Simulation summary

GGA-PBEsol run on rutile germanium oxide finished: polycrystalline shear modulus in the Voigt-Reuss-Hill approximation = 133.9 GPa, Young's modulus (Voigt–Reuss–Hill average) = 339.1 GPa, c11 = 302.0 GPa, c12 = 189.9 GPa, c13 = 174.7 GPa [lab value: shear modulus = 150 GPa (tetragonal), Young's modulus = 378 GPa (tetragonal), C11 = 337.2 GPa (single crystal, ultrasonics), C12 = 188.2 GPa (rutile structure, 298 K), C13 = 187.4 GPa (single crystal, ultrasonics)]